{"compound": "NiMnAs2S6", "space_group": "No. 5", "method": "rev-vdW-DF2", "mean bond length between the As site and its 4 nearest neighbours [angstrom]": 2.457}
{"compound": "ZB indium(III) phosphide", "method": "LDA", "cell volume per atom [Å3/atom]": 24.6, "experiment": "volume = 25.41 Å³/atom (diffraction)"}
{"compound": "Bi2Sn2Ni3", "space_group": "No. 12", "system": "-0.75% isotropic strain within the (001) plane", "method": "PBEsol", "cell parameter a [angstrom]": 12.32, "b lattice parameter [angstrom]": 4.054, "unit cell dimension c [angstrom]": 5.478, "D_calc [g/cm3]": 10.50, "mean NN distance [angstrom]": 2.616, "minimum first-shell distance around Sn [angstrom]": 2.627}
{"compound": "ZnMgSe2", "space_group": "No. 156", "method": "GLLB-SC", "directional harmonic mean hole mass ⟨1/m_h*⟩⁻¹ [m_e]": 0.425}
{"compound": "nickel(II) chloride", "system": "two-dimensional structure, isotropic in-plane strain of -1.2%", "method": "PBEsol", "softest optical mode frequency at q = 0 (negative if unstable) [cm-1]": 175.4}
{"compound": "GeSi2", "space_group": "P-3m1", "system": "+2% biaxial strain in the (0001) plane, other dimensions held", "method": "SevenNet-0 (machine-learned potential)", "remark": "without LO-TO splitting", "highest-frequency Γ mode without LO–TO splitting [cm-1]": 386}
{"compound": "trigonal Te", "space_group": "P3121", "system": "+0.75% uniaxial strain along [1-100]", "method": "PET-OMAD-S (machine-learned potential)", "softest optical mode frequency at q = 0 (negative if unstable) [cm-1]": 74.71}
{"compound": "CdZn2O3", "space_group": "P63mc", "system": "+1.6% uniaxial strain along [0001]", "method": "PBEsol", "E_strained − E_unstrained [meV/atom]": 1.397, "axial stress under uniaxial loading (tensile positive) [GPa]": 2.227}
{"compound": "GeSi7C8", "space_group": "No. 6", "method": "GFN1-xTB (tight binding)", "conduction-band effective mass [m_e]": 0.53}
{"compound": "TiZrTa2O8", "space_group": "No. 25", "method": "PBEsol", "remark": "doubtful", "magnetic moment [Bohr magnetons per atom]": 0.16}
{"compound": "InAlN2", "space_group": "No. 123", "method": "PBEsol", "incompressibility [GPa]": 206}
{"compound": "Ta2Mo2S7Se", "space_group": "No. 156", "method": "PBE+D3(BJ)", "average DOS within approximately ±0.4 eV of the Fermi level [states/eV per atom]": 0.334}
{"compound": "MoSeTe", "space_group": "No. 6", "method": "PBEsol", "remark": "doubtful", "conduction-band effective mass [m_e]": 0.58}
{"compound": "lead(II) selenide", "space_group": "No. 63", "system": "at the lattice parameters of PbS", "method": "AM05", "theoretical band-gap energy [eV]": 0.44, "experiment": "unstrained PbSe (phase not stated): band gap = 0.27 eV (bulk)"}
{"compound": "MoHfN2", "space_group": "No. 123", "system": "at the lattice parameters of HfZrN2", "method": "PBEsol", "softest optical mode frequency at q = 0 (negative if unstable) [cm-1]": -89.64}
{"compound": "SnSi9", "space_group": "No. 160", "method": "MACE-MPA-0 (machine-learned potential)", "softest optical mode frequency at q = 0 (negative if unstable) [cm-1]": 55.45}
{"compound": "NiPt3Ti4Si8", "space_group": "No. 6", "system": "under uniaxial strain of -2% in the [001] direction", "method": "PBE", "maximum first-shell Pt–neighbour separation r_max [angstrom]": 2.941, "average lateral strain [%]": 0.715}
{"compound": "SnTiBa2O6", "space_group": "No. 123", "system": "+0.8% isotropic strain within the (001) plane", "method": "optB88-vdW", "E_strained − E_unstrained [meV/atom]": 1.510, "half-trace of the in-plane stress tensor (compression negative) [GPa]": 2.432}
{"compound": "Cd2SSe", "space_group": "No. 156", "system": "0.5 GPa", "method": "PBEsol", "softest optical mode frequency at q = 0 (negative if unstable) [cm-1]": 36.65}
{"compound": "alpha-europium(II) metaborate", "method": "PBE+U", "maximum local spin moment [μ_B]": 6.740}
{"compound": "H2CdO2", "space_group": "No. 8", "method": "PBE+D3(BJ)", "incompressibility [GPa]": 64, "experiment": "H2CdO2 (P-3m1): bulk modulus = 37.6 GPa (powder, 300 K, X-ray diffraction in a diamond anvil cell)"}
{"compound": "GeSb2Se4", "system": "two-dimensional structure, isotropic in-plane strain of -1%", "method": "LDA", "remark": "doubtful", "electron affinity [eV]": 5.67}
{"compound": "InTlI2", "space_group": "No. 123", "method": "PBEsol", "softest optical mode frequency at q = 0 (negative if unstable) [cm-1]": 17.68}
{"compound": "PtNbSi2", "space_group": "No. 123", "method": "LDA", "cell volume per atom [Å3/atom]": 14.2}
{"compound": "Cr2YLaO6", "space_group": "No. 146", "system": "uniaxial [0001] strain of +2%, laterally clamped", "method": "PBEsol", "maximum local spin moment [μ_B]": 2.829}
{"compound": "In8Te3Se3S2", "space_group": "No. 6", "method": "r2SCAN+D3(BJ)", "cell parameter a [angstrom]": 7.081, "b lattice parameter [angstrom]": 4.104, "unit cell dimension c [angstrom]": 17.16, "D_calc [g/cm3]": 5.337, "mean NN distance [angstrom]": 2.664, "β angle of the conventional unit cell [°]": 90.68}
{"compound": "Ti2SnPb3O9", "space_group": "No. 99", "method": "r2SCAN", "remark": "doubtful: it relaxed to a cell whose proportions differ from the given one's by over 8%", "directional harmonic mean hole mass ⟨1/m_h*⟩⁻¹ [m_e]": 0.629}
{"compound": "zinc-blende boron phosphide", "space_group": "No. 216", "method": "PBE", "cell parameter a [angstrom]": 4.548, "D_calc [g/cm3]": 2.949, "mean NN distance [angstrom]": 1.970, "minimum first-shell distance around B [angstrom]": 1.970, "maximum first-shell B–neighbour separation r_max [angstrom]": 1.970, "experiment": "a = 4.538 Å (zincblende, 298 K), density = 2.9 g/cm³ (sphalerite, low-temperature form)"}
{"compound": "trigonal selenium", "space_group": "No. 154", "system": "-0.5% isotropic strain within the (0001) plane", "method": "MACE-MPA-0+D3(BJ) (machine-learned potential)", "remark": "doubtful: it relaxed to a cell whose proportions differ from the given one's by over 8%", "cell volume per atom [Å3/atom]": 28.5, "experiment": "unstrained Se (P3121): volume = 27.26 Å³/atom (diffraction)"}
{"compound": "PbSiF6", "space_group": "R-3", "method": "LDA", "cell parameter a [angstrom]": 4.989, "unit cell dimension c [angstrom]": 13.95, "D_calc [g/cm3]": 5.790, "mean NN distance [angstrom]": 1.780, "minimum first-shell distance around Pb [angstrom]": 2.463, "maximum first-shell Pb–neighbour separation r_max [angstrom]": 2.463}
{"compound": "B2 nickel monoaluminide", "space_group": "No. 221", "system": "4.5 GPa", "method": "r2SCAN", "cell parameter a [angstrom]": 2.840, "D_calc [g/cm3]": 6.212, "mean NN distance [angstrom]": 2.459, "minimum first-shell distance around Al [angstrom]": 2.459, "maximum first-shell Al–neighbour separation r_max [angstrom]": 2.459, "relative change in volume ΔV/V_0 [%]": -2.381, "experiment": "NiAl (Pm-3m) at ambient pressure: a = 2.887 Å (298 K), density = 5.86 g/cm³"}
{"compound": "CrTi4C5", "space_group": "No. 166", "system": "-1.5% biaxial strain in (0001), no Poisson relaxation", "method": "PBE", "average DOS within approximately ±0.2 eV of the Fermi level [states/eV per atom]": 0.260, "spin polarization near the Fermi level [%]": 3.74, "maximum local spin moment [μ_B]": 0.266, "E_strained − E_unstrained [meV/atom]": 9.058, "half-trace of the in-plane stress tensor (compression negative) [GPa]": -10.23}